{"compound": "Pt7Ag", "space_group": "Fm-3m", "method": "GFN1-xTB (tight binding)", "aggregate compressional wave velocity VP [km/s]": 3.259, "transverse elastic wave velocity in the polycrystal [km/s]": 0.376, "Debye temperature from elastic constants [K]": 49.56}
{"compound": "ZnGaAlS3O", "space_group": "P1", "method": "HISS", "aggregate compressional wave velocity VP [km/s]": 5.717, "transverse elastic wave velocity in the polycrystal [km/s]": 3.186, "Debye temperature from elastic constants [K]": 398.4}
{"compound": "ordered Hf0.5Ti0.5Mn2", "space_group": "F-43m", "method": "PET-OMat-S (machine-learned potential)", "aggregate compressional wave velocity VP [km/s]": 5.003, "transverse elastic wave velocity in the polycrystal [km/s]": 2.179, "Debye temperature from elastic constants [K]": 309.0}
{"compound": "ScCuPb", "space_group": "F-43m", "method": "PET-MAD-S 1.6 (machine-learned potential)", "aggregate compressional wave velocity VP [km/s]": 4.033, "transverse elastic wave velocity in the polycrystal [km/s]": 2.295, "Debye temperature from elastic constants [K]": 276.1}
{"compound": "TiFe2Pb", "space_group": "Fm-3m", "method": "PET-OMat-S (machine-learned potential)", "aggregate compressional wave velocity VP [km/s]": 4.922, "transverse elastic wave velocity in the polycrystal [km/s]": 2.703, "Debye temperature from elastic constants [K]": 368.2}
{"compound": "half-Heusler HfIrAs", "space_group": "F-43m", "method": "MACE-MPA-0 (machine-learned potential)", "aggregate compressional wave velocity VP [km/s]": 4.492, "transverse elastic wave velocity in the polycrystal [km/s]": 2.112, "Debye temperature from elastic constants [K]": 264.5}
{"compound": "B4P2AsSb", "space_group": "Amm2", "method": "DFT (PBEsol)", "aggregate compressional wave velocity VP [km/s]": 8.150, "transverse elastic wave velocity in the polycrystal [km/s]": 5.195, "Debye temperature from elastic constants [K]": 714.0}
{"compound": "Ti4SiC3", "space_group": "Pm-3m", "method": "HSE06 hybrid DFT", "aggregate compressional wave velocity VP [km/s]": 9.271, "transverse elastic wave velocity in the polycrystal [km/s]": 5.479, "Debye temperature from elastic constants [K]": 801.0}
{"compound": "Ge", "space_group": "P42/mnm", "method": "DFT (PBEsol)", "aggregate compressional wave velocity VP [km/s]": 4.716, "transverse elastic wave velocity in the polycrystal [km/s]": 2.722, "Debye temperature from elastic constants [K]": 304.0, "expt.": "Ge (Fd-3m): transverse speed of sound = 3.26 km/s; Ge (cubic, Fd-3m): longitudinal speed of sound = 5.295 km/s (0 K); Ge (phase not stated): Debye temperature = 374 K (listed as high-temperature value)"}
{"compound": "HfZr2CN2", "space_group": "Imm2", "method": "DFT (PBEsol)", "aggregate compressional wave velocity VP [km/s]": 7.336, "transverse elastic wave velocity in the polycrystal [km/s]": 4.371, "Debye temperature from elastic constants [K]": 629.7}
{"compound": "Ba2ZnWO6", "space_group": "Fm-3m", "method": "PET-OMAD-S (machine-learned potential)", "aggregate compressional wave velocity VP [km/s]": 5.238, "transverse elastic wave velocity in the polycrystal [km/s]": 2.740, "Debye temperature from elastic constants [K]": 385.5}
{"compound": "Ca2Ag3Ga", "space_group": "Cm", "method": "DFT (PBEsol)", "aggregate compressional wave velocity VP [km/s]": 3.731, "transverse elastic wave velocity in the polycrystal [km/s]": 1.765, "Debye temperature from elastic constants [K]": 211.7}
{"compound": "Na2Li2Zn2Se3S", "space_group": "Cm", "method": "DFT (PBEsol)", "aggregate compressional wave velocity VP [km/s]": 4.120, "transverse elastic wave velocity in the polycrystal [km/s]": 2.335, "Debye temperature from elastic constants [K]": 285.4}
{"compound": "L12 TiAl3", "space_group": "Pm-3m", "method": "DFT (PBEsol)", "aggregate compressional wave velocity VP [km/s]": 7.813, "transverse elastic wave velocity in the polycrystal [km/s]": 4.644, "Debye temperature from elastic constants [K]": 615.4, "expt.": "TiAl3 (I4/mmm): Debye temperature = 681 K (single crystal, 295 K, from elastic constants, ultrasonic velocities)"}
{"compound": "ordered Si2.5Ge0.5P4", "space_group": "R-3m", "method": "HSE06 hybrid DFT", "aggregate compressional wave velocity VP [km/s]": 7.341, "transverse elastic wave velocity in the polycrystal [km/s]": 3.721, "Debye temperature from elastic constants [K]": 480.8}
{"compound": "Rh7Sn", "space_group": "Fm-3m", "method": "DFT (PBEsol)", "aggregate compressional wave velocity VP [km/s]": 6.016, "transverse elastic wave velocity in the polycrystal [km/s]": 3.326, "Debye temperature from elastic constants [K]": 456.2}